Computed values

Q: What does r²SCAN give for Ti2LiN3 [Cmcm, #63]?
A: The ΔEf is -1.57 eV/atom.

Task: estimate the r²SCAN result for wurtzite InN [P63mc, #186].
Answer: ΔEf -0.10 eV/atom
Experiment gives it a formation enthalpy of -17 kJ/mol (298 K, Barin thermochemical tables).

Q: What does r2SCAN+rVV10 give for In4RbBr5 [R-3m, #166]?
A: The ΔEf is -0.92 eV/atom.

Task: estimate the r²SCAN result for LuRu [Pm-3m].
Answer: ΔEf -0.45 eV/atom

Q: What does r²SCAN give for BaHoNi2O6 [R3]?
A: The ΔEf is -2.05 eV/atom.

Task: estimate the r²SCAN result for ScCo2Al [Fm-3m].
Answer: ΔEf -0.42 eV/atom

Q: What does r2SCAN+rVV10 give for KTlCl [Cmcm]?
A: The ΔEf is -1.43 eV/atom.

Q: What does r²SCAN give for PtRe2 [Cmcm, #63]?
A: The ΔEf is -0.19 eV/atom.

Q: What does r²SCAN give for Be6Rh4Sc [P-6m2, #187]?
A: The ΔEf is -0.39 eV/atom.

Task: estimate the r²SCAN result for Ti2Be3Zn [R-3m].
Answer: ΔEf -0.25 eV/atom

Task: estimate the r²SCAN result for Au2NbTi3C2 [P3m1, #156].
Answer: ΔEf -0.67 eV/atom

Q: What does r2SCAN+rVV10 give for NaLiZnBr4 [I-4]?
A: The ΔEf is -1.41 eV/atom.

Task: estimate the r2SCAN+rVV10 result for PbS2 [I4/mcm].
Answer: ΔEf -0.42 eV/atom

Task: estimate the r2SCAN+rVV10 result for In2BaO4 [Fd-3m, #227].
Answer: ΔEf -2.16 eV/atom

Q: What does r2SCAN+rVV10 give for AlReTh [Imm2, #44]?
A: The ΔEf is -0.29 eV/atom.

Task: estimate the r²SCAN result for InMgCa [Pnma, #62].
Answer: ΔEf -0.41 eV/atom

Q: What does r²SCAN give for Na3LiBe2F8 [P21/c]?
A: The ΔEf is -3.27 eV/atom.

Task: estimate the r²SCAN result for Pt2LaSrSb2 [P63/mmc, #194].
Answer: ΔEf -1.21 eV/atom

Task: estimate the r²SCAN result for SnNa5 [F-43m, #216].
Answer: ΔEf 0.01 eV/atom

Q: What does r²SCAN give for CaY2H4O2 [I4/mmm]?
A: The ΔEf is -1.85 eV/atom.

Task: estimate the r²SCAN result for La4Pt3Si [Pmn21].
Answer: ΔEf -1.12 eV/atom

Q: What does r2SCAN+rVV10 give for BiRa2 [I4/mmm, #139]?
A: The ΔEf is -0.86 eV/atom.

Q: What does r2SCAN+rVV10 give for PbPdTh [P-62m, #189]?
A: The ΔEf is -0.67 eV/atom.

Q: What does r²SCAN give for RaGaSiH [P3m1]?
A: The ΔEf is -0.43 eV/atom.